Crystal	Space group	Case	Theory	Remark	Result	experimental value
FeO	Fm-3m	+3.38% shear strain between [110] and [001]	PET-OMat-S (machine-learned potential)	-	energy relative to the unstrained cell 1.750 meV/atom; shear stress 1.601 GPa	-
VSeO5	Pnma	-	GGA-PBE	-	magnetic moment 0.14 μB/atom	-
manganese sulfide	No. 194	+2.25% shear strain between [1-100] and [0001]	GGA-PBE	-	calculated band gap 0.00 eV	-
LiAgTa2O6	No. 155	+1.5% biaxial strain in the (0001) plane	PET-OMat-S (machine-learned potential)	-	volume 12.0 Å³/atom	-
Zr4C3N	No. 221	-	LDA	-	formation energy -1.28 eV/atom	-
zinc-blende GaAs	F-43m	-1% biaxial strain in the (001) plane	LDA	without LO-TO splitting	highest zone-center phonon 274 cm-1	unstrained GaAs (F-43m): highest zone-centre phonon = 269.1 cm⁻¹ (polycrystal, 295 K, micro-Raman)
molybdenum tetraboride	No. 71	+2% biaxial strain in the (001) plane	PET-MAD-S 1.6 (machine-learned potential)	-	volume 8.7 Å³/atom	-
Li	Im-3m	-	r²SCAN	-	density of states within about 0.2 eV of the Fermi level 0.438 states/eV per atom; mean Fermi velocity 9.319 10⁵ m/s; shear modulus (Hill average) 4.27 GPa; Young's modulus (Hill average) 11.56 GPa; elastic constant C11 14.24 GPa; elastic constant C12 12.63 GPa	shear modulus = 4 GPa (298 K, Hill average of elastic constants measured by nanoindentation), Young's modulus = 11 GPa (bcc, 298 K), C11 = 13.5 GPa (cubic, single crystal, 298 K, adiabatic), C12 = 11.44 GPa (bcc, single crystal, 298 K)